Simulation summary

## Hf-Sn compound Hf2Sn (I4/mmm)
DFT-r2SCAN results
D(E) averaged from about 0.2 eV below to about 0.2 eV above EF: 0.455 states/eV per atom
average band velocity magnitude at EF: 3.516 10⁵ m/s

## Al4P3Sb (R3m), uniaxial [0001] strain of +2.4%
GFN1-xTB (tight binding) results
E_strained − E_unstrained: 4.585 meV per atom
tension-positive uniaxial stress: 2.742 GPa

## rutile lead(IV) oxide, -1.2% isotropic strain within the (100) plane
HSE12s results
calculated lowest direct band-gap energy E_dir: 1.208 eV
E_strained − E_unstrained: 2.473 meV per atom
avg. in-plane stress (+ = tension): -2.459 GPa

## titanium hafnium niobium carbide (TiHf2NbC4) (Pmm2)
DFT-r2SCAN results
average volume per atom: 11.6 Å3/atom

## Sn7Ge3Si2 (P3m1)
PET-MAD-S 1.6 (machine-learned potential) results
formation enthalpy: 0.10 eV per atom

## iron platinum nickel nitride (FePtNi2N) (P4/mmm)
DFT-HSE06 results
remark: not the ground state
D(E) averaged from about 0.4 eV below to about 0.4 eV above EF: 0.248 states/eV per atom
electron spin polarization in an energy window around EF: -26.87 %
highest spin magnetic moment among all atomic sites: 3.236 μ_B

## indium bismuth telluride (In3BiTe2) (C2/m)
DFT-PBEsol results
average volume per atom: 29.4 Å3/atom

## Na2CoSnO4 (P2/m)
DFT-PBEsol results
elastic-constant Debye temperature TD: 494.4 K

## Zn2Si2Sb3As (C2)
DFT-HSE06 results
remark: doubtful: it includes the strain energy of another functional's geometry
alloy formation enthalpy from the I-42d parent compounds ZnSiAs2 and ZnSiSb2: 15.45 meV per atom

## AuSbSe2 (R-3m)
LC-ωPBE results
average volume per atom: 28.1 Å3/atom

## Sr2CN2F2 (P-3m1), +0.5% uniaxial strain along [1-100]
optB88-vdW results
minimum optical phonon frequency ω_min at the Γ point (imaginary modes negative): 68.22 cm-1

## ZnCd4S2Se3 (R3m), +2% biaxial strain in (0001), no Poisson relaxation
Stillinger-Weber (force field) results
remark: without LO-TO splitting
maximum zone-center phonon frequency (no LO-TO splitting): 387 cm-1

## rock salt barium monoselenide
DFT-r2SCAN results
average volume per atom: 36.7 Å3/atom
lab value: volume 35.94 Å³/atom (diffraction)

## AgCuAl2 (Cm)
EAM (force field) results
remark: doubtful: it relaxed to a cell whose proportions differ from the given one's by over 8%; without LO-TO splitting
maximum zone-center phonon frequency (no LO-TO splitting): 290 cm-1

## Cs2Cu2Cl2IBr (Amm2), uniaxial [001] strain of +1.5%
DFT-r2SCAN results
remark: without LO-TO splitting
maximum zone-center phonon frequency (no LO-TO splitting): 242 cm-1

## Mg2GeSiSb4 (I-4)
r2SCAN+D3(BJ)-ATM results
average volume per atom: 30.4 Å3/atom